Na(C2H5O2N)(NO3) (Cc): calculated and measured properties

Volume. Calculations give 9.82 Å³/atom with DFT (r2SCAN). Measurements give 10.01 Å³/atom (293 K, diffraction).